Simulation summary

DFT-r2SCAN predicts that the (010) surface of SnSi5C2 (space group Cm) (7.1 Å film) (remark: doubtful: it includes the strain energy of another functional's geometry) has a surface energy of 1.31 J m-2.
DFT-PBEsol gives ZnFe7 (space group Im-3m, No. 229) (widely separated impurity pair) a mean density of states in a window of roughly ±0.4 eV centred on EF of 0.795 states/eV per atom, a spin polarisation in the vicinity of the Fermi level of 6.98 %, a total spin magnetic moment of the cell of 31.53 μ_B, a largest local spin magnetic moment μ_spin of 2.281 μ_B and a pair association energy (negative favors association) of -0.290 eV.
DFT (LDA) gives Ba3Ta2O8 (space group R-3m, No. 166) (remark: doubtful) a mh* (harmonic average over directions) of 5.124 m₀.
vdW-DF-cx predicts that the (010) surface of V2TaMoC4 (space group C2/m) (4.5 Å film) (remark: doubtful: it includes the strain energy of another functional's geometry) has a surface energy of 3.59 J m-2.
DFT (LDA) predicts that CoNiSi4 (space group Pmmn, No. 59) has a mean density of states in a window of roughly ±0.4 eV centred on EF of 0.184 states/eV per atom.
PBE+D3(BJ) predicts that a sheet of Sb4S3Te3 (space group C2/m) (2 layers) has an electron affinity (EA) of 4.62 eV.
In experiments on bulk Si (diamond cubic, Fd-3m), the band gap is 1.1 eV. DFT-HSE06 predicts that a diamond cubic Si(001) slab (H-terminated 5.4 Å slab) has a theoretical band gap of 2.76 eV.
LDA+U gives a Li2MnO2F(010) slab (space group Cc, No. 9) (t_film = 13.1 Å) an ionization potential (IP) of 4.83 eV.
MACE-MPA-0 (machine-learned potential) predicts that a neutral nitrogen-site vacancy in 2H-AlN (N-rich chemical potentials, 36 atoms per supercell, biaxial ε∥ = -0.5% in (0001)) has a ΔEf of 5.35 eV.
DFT-PBE gives a L11 AgSbTe2(11-20) slab (t_film = 8.6 Å) a mean density of states in a window of roughly ±0.2 eV centred on EF of 0.174 states/eV per atom.
DFT-PBEsol gives Ru3CoAl6 (space group P3m1, No. 156) a cell length a of 4.128 angstrom and a unit-cell parameter c of 10.03 angstrom.
Experiment gives TaS2 (P63/mmc) a work function of 5.6 eV. PW91 predicts that a freestanding sheet of 2H-TaS2 (space group P63/mmc, No. 194) (2 ML) has a vacuum work function of 5.98 eV.
revPBE gives a chalcopyrite CdGeP2(110) slab (t_film = 8.1 Å) an ionization potential (IP) of 5.12 eV.
In experiments on CsSbS2 (P21/c), a = 7.715, c = 7.059 Å (structure determination, on the paper's own axes). DFT-PBE predicts that CsSbS2 (space group P21/c, No. 14) has a cell length a of 7.955 angstrom, a unit-cell parameter b of 9.910 angstrom, a unit-cell parameter c of 7.212 angstrom and a conventional unit cell angle β of 102.3 °.
WC gives a neutral lithium-site vacancy (site 1 of 2) in LiO (space group P-62m, No. 189) (Li-rich limit, 36-atom supercell) a ΔEf of 3.45 eV.
MACE-MPA-0+D3(BJ) (machine-learned potential) gives Mg6SiSnGe (space group Imm2, No. 44) an E_f of -0.19 eV per atom.